Simulation summary

| Formula | Space group | System | Method | Remark | Atomic volume [A^3/atom] | measured |
|---|---|---|---|---|---|---|
| LiLuS2 | R-3m | -4.5% biaxial strain in the (0001) plane | HSE06 hybrid DFT | - | 18.2 | - |
| hemusite (Cu₆SnMoS₈) | - | under 6 GPa pressure | r2SCAN meta-GGA | - | 18.2 | - |
| SiC₂N₄ | Pn3̄m, no. 224 | - | r2SCAN+rVV10 | - | 20.9 | - |
| Ba₃PbW₂O₆F₈ | P1, no. 1 | - | PET-OMat-S (machine-learned potential) | - | 16.5 | - |
| LuZn₂SbO₆ | R3, no. 146 | - | MACE-MPA-0 (machine-learned potential) | - | 12.1 | - |
| CrMn₃ | Pm3̄m, no. 221 | - | MS-PBEl | - | 10.6 | - |
| In₄P₂NSb | Pmm2, no. 25 | - | DFT (PBEsol) | - | 24.3 | - |
| NiP | Cmcm | - | SevenNet-0 (machine-learned potential) | - | 12.6 | NiP (Pbca): volume 12.72 Å³/atom (diffraction) |
| Y₂Ga₂Ge₂N | I4/mmm, no. 139 | under 5 GPa pressure | DFT (PBEsol) | - | 17.4 | - |
| Fe₂P₂O₇ | C2/m, no. 12 | +0.5% uniaxial strain parallel to [010] | MACE-MPA-0 (machine-learned potential) | doubtful: it relaxed to a cell whose proportions differ from the given one's by over 8% | 11.5 | unstrained Fe2P2O7 (P21/c): volume 10.37 Å³/atom (296 K, diffraction) |
| Ga₃B₃As₄Sb₂ | P3m1, no. 156 | - | SCAN+rVV10 | - | 19.6 | - |
| Mn₂CuAu₃ | Cmmm, no. 65 | - | DFT (PBEsol) | - | 15.1 | - |
| C34H44 | P-1 | at 0.5 GPa | HSE06+D3 | - | 7.9 | C34H44 (P-1) at ambient pressure: volume 8.63 Å³/atom (223 K, diffraction) |
| TaMo3Ru10Co2 | I4/mmm | - | N12 | - | 13.6 | - |
| ScIrCoGe | F4̄3m, no. 216 | under 10 GPa pressure | PET-OMat-S (machine-learned potential) | - | 13.9 | - |
| HfIrSb | P4₂/mmc, no. 131 | - | DFT (PBEsol) | - | 21.1 | - |
| Hf₃Zr₂In₃ | Immm, no. 71 | - | MACE-MPA-0 (machine-learned potential) | - | 21.9 | - |
| C₆H₃F₃ | C2/c, no. 15 | under 1 GPa pressure | r2SCAN+D3(BJ)-ATM | - | 10.0 | C6H3F3 (C2/c) at ambient pressure: volume 11.65 Å³/atom (233 K, diffraction) |
| CaCuAuSn2 | Cm | - | r2SCAN meta-GGA | - | 22.9 | - |
| Ti₆CrCo₅ | Cmmm, no. 65 | - | MACE-MPA-0 (machine-learned potential) | - | 13.2 | - |
| Sn6Si3C | I-4m2 | - | PET-MAD-S 1.6 (machine-learned potential) | - | 26.0 | - |
| YSc2In2N5 | C2/m | - | DFT (PBEsol) | - | 12.4 | - |
| PbInAsSe | R3m | - | DFT (PBEsol) | - | 33.1 | - |
| V₁₁Ir | Immm, no. 71 | - | PET-OMat-S (machine-learned potential) | - | 13.4 | - |
| CsMgAlP₂ | C2/m, no. 12 | - | DFT (PBEsol) | - | 27.0 | - |
| MgCd₂ZnTe₄ | R3m, no. 160 | - | r2SCAN meta-GGA | - | 33.2 | - |
| Ti₃IrCo₂ | P3̄m1, no. 164 | +1% uniaxial strain parallel to [11̄00] | DFT (PBEsol) | - | 13.5 | - |
| TaWMo₂C₄ | P3m1, no. 156 | - | r2SCAN meta-GGA | - | 10.7 | - |
| BaPdBi2 | Cmcm | - | PET-MAD-S 1.6 (machine-learned potential) | - | 31.1 | - |
| Hf₉Ni₁₁ | I4/m, no. 87 | under 2 GPa pressure | HSE06 hybrid DFT | - | 15.3 | - |
| HfTaSeTe₃ | Pm, no. 6 | -2% (001) biaxial strain | r2SCAN+rVV10 | - | 26.7 | - |
| Ga₄PAsSb₂ | Amm2, no. 38 | under 1.5 GPa pressure | r2SCAN meta-GGA | - | 24.5 | - |